Within CHGNet 0.3.0 (machine-learned potential), orthorhombic titanium hafnium vanadium oxide TiHf₂VO₈ (space group C222) is found to have a V/N of 12.9 Å^3/atom.
Within PET-OMat-S (machine-learned potential), LuWO4 (space group C2/c) is found to have a bulk modulus B of 159 GPa.
tetragonal Ca-La-Zn compound CaLaZn (space group I4mm) was studied in r2SCAN, where its D(E) averaged from about 0.2 eV below to about 0.2 eV above EF equals 0.854 states/eV per atom and its avg. Fermi velocity vF equals 2.843 10⁵ m/s.
orthorhombic PbHg₄SeTe₄ (space group Imm2) was studied in HISS+SOC, where its computed smallest direct gap equals 1.142 eV.
Within vdW-DF-cx, NbMoS2Se2 (space group R3m) is found to have a D(E) averaged from about 0.2 eV below to about 0.2 eV above EF of 0.486 states/eV per atom.
Within PBEsol, monoclinic gallium telluride Ga₅Te₆ (space group C2/m) is found to have a bulk modulus B of 50 GPa.
Within PBEsol+D3(BJ), Cs2La2TeSe3 (space group P3m1) is found to have a reciprocal of the direction-averaged inverse hole effective mass of 0.680 mₑ.
hexagonal Y-Rh-Li-In compound Y₃Rh₂LiIn₃ (space group P6̄2m) was studied in PET-OMAD-S (machine-learned potential), where its G_VRH equals 36.16 GPa, its Young's modulus (Voigt–Reuss–Hill average) equals 93.96 GPa, its elastic constant C11 equals 123.6 GPa, its elastic constant C12 equals 52.15 GPa, its elastic constant C13 equals 63.76 GPa and its elastic constant C33 equals 97.33 GPa.
Within PBEsol, M'-type LuTaO₄ (+1% equibiaxial strain in (100)) is found to have a V/N of 12.0 Å^3/atom. Experiment gives unstrained LuTaO4 (P2/c) a volume of 11.92 Å³/atom (diffraction).
Within MACE-MPA-0 (machine-learned potential), Zr8Co3Cu (space group C222) (+1% biaxial strain in the (010) plane, other dimensions held) is found to have an elastic strain energy of 2.835 meV atom⁻¹ and a mean in-plane stress (negative in compression) of 2.381 GPa.
rhombohedral HfSiC₂ (space group R3m) (+0.75% [0001] uniaxial strain) was studied in r2SCAN, where its average transverse strain equals -0.177 %.
tetragonal In-Rh compound In₂Rh (space group I4/mcm) was studied in WC, where its D(E) averaged from about 0.4 eV below to about 0.4 eV above EF equals 0.506 states/eV per atom.
Within rev-vdW-DF2, triclinic Li₂IrBr₂Cl₄ (space group P1̄) ((001) in-plane biaxial strain of +2%, no out-of-plane cell relaxation) is found to have a computed band gap of 0.00 eV.
tetragonal nickel gold silicide Ni₉AuSi₂ (space group P4/mmm) was studied in SevenNet-l3i5 (machine-learned potential), where its bulk modulus B equals 200 GPa.
tetragonal rubidium magnesium antimonide RbMg₄Sb₃ (space group P4/mmm) was studied in r2SCAN+D4, where its lowest q = 0 optical phonon frequency ν_opt (minus sign if imaginary) equals 43.42 1/cm, its mean electronic dielectric constant ε∞ equals 7.576 and its directionally averaged long-wavelength refractive index equals 2.752.
Within WC, orthorhombic Pb₃SnSe₃Te (space group Amm2) (-3% equibiaxial strain in (001)) is found to have a computed band gap of 0.00 eV.
Within HSE06, pyrochlore In₂Si₂O₇ (+1% equibiaxial strain in (001)) is found to have a computed smallest direct gap of 4.132 eV, an elastic strain energy of 2.956 meV atom⁻¹ and a mean in-plane stress (negative in compression) of 5.169 GPa.
Within PET-OMat-S (machine-learned potential), tetragonal Ru-Al compound RuAl₂ (space group I4/mmm) (+0.75% equibiaxial strain in (100)) is found to have a V/N of 14.1 Å^3/atom.
Within PBEsol, monoclinic yttrium tin tungsten sulfide Y₄SnWS₂ (space group P2/m) (remark: doubtful: it relaxed to a cell whose proportions differ from the given one's by over 8%) is found to have a lowest q = 0 optical phonon frequency ν_opt (minus sign if imaginary) of -80.06 1/cm.
SrPbZrVO6 (space group F-43m) was studied in r2SCAN, where its ρ equals 6.896 g/cc, its ⟨dNN⟩ equals 2.121 Å, its a-axis lattice constant equals 8.007 Å and its average nearest-neighbor distance at the 12-coordinate Pb site equals 2.832 Å.
rhombohedral Pt-Au-Sn compound Pt₂AuSn₄ (space group R3̄m) was studied in PBEsol, where its V/N equals 21.7 Å^3/atom.
rhombohedral KAg₂PCl₆ (space group R3) (+2% equibiaxial strain in (0001)) was studied in PBEsol, where its elastic strain energy equals 1.259 meV atom⁻¹ and its mean in-plane stress (negative in compression) equals 0.354 GPa.
Mn3Si (space group P63/mmc) (spins 120° order) was studied in r2SCAN, where its magnetization M equals 0.00 μB/atom.
Within PET-MAD-S 1.6 (machine-learned potential), monoclinic Ti-V-Rh compound TiVRh (space group P2/c) (at a pressure of 10 GPa) is found to have a V/N of 13.6 Å^3/atom.
monoclinic ordered GeSe₀.₅Te₀.₅ (space group P2₁/m) ([100], [010] shear strain component = +2.25%) was studied in GW (G0W0@PBE) (remark: doubtful: the step to a band edge, which was taken from another method's bands, may not hold here), where its computed band gap equals 0.39 eV.
Within r2SCAN, tetragonal Cr-Pd-In compound CrPd₆In (space group P4/mmm) (uniaxial [100] strain of +1.5%, laterally clamped) is found to have a D(E) averaged from about 0.4 eV below to about 0.4 eV above EF of 0.830 states/eV per atom and a largest single-site spin moment (m_max) of 3.419 μB.
rhombohedral Ba-Ir-Cu compound BaIrCu₂ (space group R3̄m) (keeping the BaNiCu₂ lattice) was studied in r2SCAN, where its elastic constant C13 equals 34.72 GPa, its elastic constant C33 equals 126.6 GPa, its elastic constant C44 equals 8.74 GPa and its Poisson's ratio (Hill) equals 0.370.
Within PET-OMat-S (machine-learned potential), rhombohedral Ta-Ru-Zn compound Ta₃Ru₄Zn (space group R3̄m) is found to have a lowest q = 0 optical phonon frequency ν_opt (minus sign if imaginary) of 102.3 1/cm.
Within rev-vdW-DF2, rhombohedral cobalt chloride CoCl₃ (space group R3̄) is found to have a V/N of 19.8 Å^3/atom.
Within PBEsol, a two-dimensional (2D) nanosheet of ordered SnSe₀.₇₅Te₀.₂₅ (keeping the Ge₄Se₃Te lattice) (remark: doubtful: the gap is so narrow that the bands may be inverted) is found to have a reciprocal of the direction-averaged inverse hole effective mass of 0.104 mₑ.
Nb2RuMo (space group P4/mmm) was studied in HSE06, where its D(E) averaged from about 0.2 eV below to about 0.2 eV above EF equals 0.264 states/eV per atom and its avg. Fermi velocity vF equals 5.792 10⁵ m/s.
orthorhombic Cr-Fe compound Cr₃Fe₅ (space group Cmmm) (-2% equibiaxial strain in (001)) was studied in PBEsol (remark: doubtful), where its V/N equals 10.3 Å^3/atom.